DFT results

PBEsol gives the point defect K_Ba (site 1 of 3) in Ba5Sb4 (P21/c) (1 out of 20) a lattice parameter a of 9.853 Å, a cell parameter along the b axis of 8.975 Å, a lattice parameter c of 8.945 Å, a doped-site bond distance d_avg, averaged over the 6 nearest neighbours of 3.651 Å and a change in average atomic volume of -0.642 %.
r2SCAN gives the point defect V_O⁰ (next to 1 Pd) in Ra2PdO3 (Immm) (supercell of 30 atoms) an average outward relaxation of the first-neighbor shell around the defect of -0.247 Å and a largest displacement magnitude among host-lattice atoms of 0.300 Å.
HISS gives BaIn3Bi (I4mm) a calculated energy gap of 0.00 eV.
HSE06 predicts that the point defect W_Mo (site 1 of 2) in Ta4NbMo2C7 (Cm) (1 out of 6) has a N(E) within ~0.4 eV of E_F of 0.283 states/eV per atom.
r2SCAN+rVV10 predicts that the Ru2PtNiAl4(110) surface (P4/mmm) (d_slab = 10.6 Å) has a work function φ of 4.98 eV.
BEEF-vdW predicts that the SrPdNiGa5(100) surface (Imm2) (d_slab = 10.0 Å) (remark: doubtful: it includes the strain energy of another functional's geometry) has a surface energy σ of 0.84 J/m2.
PBEsol predicts that Ga substituting for Ge in Cu2ZnGeTe4 (I-4) (1 in 5) has a substitution energy of -0.71 eV.
r2SCAN predicts that the (11-20) surface of Sc4InSnC2 (P-6m2) (6.6 Å film) has a calculated energy gap of 0.00 eV.
rVV10 predicts that a nanosheet of W3S4Te2 (Cm) (1 ML) (remark: doubtful) has a VBM depth below vacuum of 4.77 eV.
HSE06 gives the (11-20) surface of YCu3P2 (P-3m1) (7.9 Å film) (remark: doubtful) a calculated energy gap of 0.21 eV.
r2SCAN predicts that the point defect V_Cu⁰ in Co2NiCuAl4 (Amm2) (32-atom supercell, referenced to the pure elements) has a formation energy E_f of 0.18 eV.
HISS predicts that Mg5Al9 (R-3m) has a N(E) within ~0.4 eV of E_F of 0.350 states/eV per atom.
PBEsol gives the point defect V_Ca⁰ (site 2 of 2) in Ca2HfTaN4 (P2/m) (supercell of 32 atoms) a N(E) within ~0.4 eV of E_F of 0.140 states/eV per atom.
r2SCAN gives Pb substituting for Zr in Al4Zr2C5 (R-3m) (1 in 6) a N(E) within ~0.4 eV of E_F of 0.148 states/eV per atom.
r2SCAN predicts that a (100) film of PdNi4 (about 7 Å thick ({211} on the underlying cubic axes)) has a N(E) within ~0.2 eV of E_F of 0.984 states/eV per atom, a spin polarization P close to the Fermi level of -72.23 % and a maximum atom-resolved spin moment of 0.876 μ_B.
r2SCAN+D3(BJ) gives NbW2MoS8 (Pm) a lattice parameter a of 7.108 Å, a cell parameter along the b axis of 3.217 Å, a lattice parameter c of 9.587 Å, a density of 6.211 g cm⁻³, an average nearest-neighbor distance ⟨d_NN⟩ of 2.407 Å and a conventional unit-cell parameter β of 97.42 degrees.
HSE06 gives Lu2Ge2O7 (C2/m) a calculated largest eigenvalue gap in the neighborhood of the Fermi level of 5.751 eV and a calculated occupied-unoccupied gap of 5.751 eV.
HSE06 predicts that the (110) surface of GeSi3 (I-42d) (11.6 Å film, hydrogen-capped) has a calculated smallest direct gap of 1.547 eV.
r2SCAN gives YMn6Ge6 (P6/mmm) a lattice parameter a of 5.164 Å, a lattice parameter c of 8.184 Å, a density of 7.505 g cm⁻³, an average nearest-neighbor distance ⟨d_NN⟩ of 2.550 Å and a minimum interatomic distance of 2.518 Å. Experiment gives it a = 5.233, c = 8.153 Å.
optB88-vdW predicts that the (11-20) surface of CaLaAsSe (R3m) (6.4 Å film) has a VBM depth below vacuum of 3.57 eV.
optB88-vdW predicts that the point defect Pt_Au in Sr8RhAu2 (C2/m) (1 out of 6) (remark: doubtful: it includes the strain energy of another functional's geometry) has a substitution energy of -0.34 eV.
PET-OMat-S (machine-learned potential) predicts that the Fe2Co3Ni2(11-20) surface (R3m) (d_slab = 4.9 Å) has a surface energy σ of 2.40 J/m2.
MGGAC predicts that P substituting for S (8-fold site) in CeS2 (P4/nmm) (1 in 16) (remark: doubtful: the cells may be in different spin or electronic states, so their differences needn't come from the stated change) has a total spin moment m_s of the cell of 5.445 μ_B.
PBEsol gives a (100) film of Ti2In5 (about 10 Å thick, with Cd for the outermost In) a work function φ of 3.99 eV.